We ran r²SCAN on MoSr₃O₆ [No. 12] ([010] axis strained uniaxially by -0.75%) and found that its atomic volume is 15 A^3/atom.
When C₃H₁₂AlN [No. 160] is calculated with r2SCAN+D3(BJ)-ATM, the CBM effective mass is 1.66 m_e.
We ran GGA-PBEsol on CsCoCl3 [P63/mmc] (+2.25% biaxial strain in the (0001) plane) and found that its net spin moment is 0.6 Bohr magnetons per atom.
We ran MACE-MPA-0 (machine-learned potential) on proustite (silver thioarsenite) and found that its atomic volume is 22 A^3/atom. Experimentally, it has a volume of 21.03 Å³/atom (300 K, diffraction).
We ran GGA-PBEsol on PtLi7 [Fm-3m] (remark: doubtful: the k-mesh, or the interpolation on it, may be too coarse) and found that its DOS within ~0.2 eV of EF is 0.347 states/eV per atom.
When AlGa₃PAs₃ [No. 25] (+3% [100] uniaxial strain, lateral dimensions fixed) is calculated with WC, the calculated bandgap energy is 0.7 eV.
We ran GGA-PBEsol on K2MgH4 [I4/mmm] and found that its calculated bandgap energy is 3.3 eV.
We ran EAM (force field) on PdPt₃Fe₄ [No. 12] (remark: without LO-TO splitting) and found that its highest-frequency Γ mode without LO–TO splitting is 243 cm-1.
We ran r²SCAN on AlW₂TiC₂ [No. 194] (biaxial ε∥ = +3%, (0001) plane) and found that its atomic volume is 13 A^3/atom.
When ordered In₀.₅Ga₀.₅As [No. 156] (biaxial ε∥ = +2.4%, (101̄0) plane) is calculated with OFR2, the strain energy is 10.62 meV/atom and the average in-plane stress (tensile positive) is 2.874 GPa.
We ran r2SCAN-L on W3TaS6Te2 [Imm2] and found that its DOS within ~0.4 eV of EF is 0.320 states/eV per atom.
We ran GGA-PBEsol on TeSeO4 [Ima2] (-4.5% biaxial strain in the (100) plane) and found that its hole effective mass mh* harmonically averaged over directions is 1.150 m_e, its strain energy is 15.83 meV/atom and its average in-plane stress (tensile positive) is -3.852 GPa.